With rVV10, we obtain for bismuth substituting for tellurium (site 2 of 3) in Ti2Zr2Se5Te3 in P1 (1 in 9) a lattice parameter a of 6.543 angstrom, a unit-cell edge length b of 7.484 angstrom, a cell length c of 7.481 angstrom, a ⟨dNN⟩ (dopant site, 3-fold coordination) of 3.134 angstrom and a relative variation of the volume per atom of -0.050 %.
Calculations on tetra-auricupride (CuAu) with r²SCAN yield a lattice parameter a of 2.837 angstrom, a cell length c of 3.608 angstrom, a crystallographic density Dx of 14.90 g/cm3, an average nearest-neighbor distance of 2.698 angstrom and a smallest interatomic separation of 2.698 angstrom. In experiments on it, a = 2.8, c = 3.67 Å (X-ray diffraction). In experiments on CuAu (tetra-auricupride, P4/mmm), the density is 15.03 g/cm³.
Calculations on tungsten substituting for scandium in Heusler AlCu2Sc (1 in 8) with r²SCAN yield a lattice parameter a of 6.134 angstrom, a ⟨dNN⟩ (dopant site, 8-fold coordination) of 2.587 angstrom and a relative variation of the volume per atom of -1.457 %.
With r²SCAN, we obtain for mercury substituting for indium in L12 InAg3 (1 in 8) a lattice parameter a of 4.185 angstrom, a ⟨dNN⟩ (dopant site, 12-fold coordination) of 2.965 angstrom and a relative variation of the volume per atom of 0.023 %.
With r²SCAN, we obtain for Ce substituting for Ti (6-fold site) in TiO in P-62m (16.7% Ce) a lattice parameter a of 5.120 angstrom, a cell length c of 3.037 angstrom, a ⟨dNN⟩ (dopant site, 6-fold coordination) of 2.336 angstrom and a relative variation of the volume per atom of 12.04 %.
With r²SCAN, we obtain for Ni3Cu5In4 in P-3m1 a lattice parameter a of 4.305 angstrom, a cell length c of 10.62 angstrom, a crystallographic density Dx of 9.285 g/cm3, an average nearest-neighbor distance of 2.587 angstrom and a smallest interatomic separation of 2.559 angstrom.
With r²SCAN, we obtain for hafnium substituting for titanium (6-fold site) in NiTi2 in Fd-3m (1 in 16) a lattice parameter a of 11.31 angstrom, a ⟨dNN⟩ (dopant site, 6-fold coordination) of 2.596 angstrom and a relative variation of the volume per atom of 1.751 %.
With r²SCAN, we obtain for indium substituting for aluminum in AlAu in Cmcm (1 in 12) a lattice parameter a of 3.236 angstrom, a unit-cell edge length b of 10.40 angstrom, a cell length c of 4.091 angstrom, a ⟨dNN⟩ (dopant site, 13-fold coordination) of 3.063 angstrom and a relative variation of the volume per atom of 2.021 %.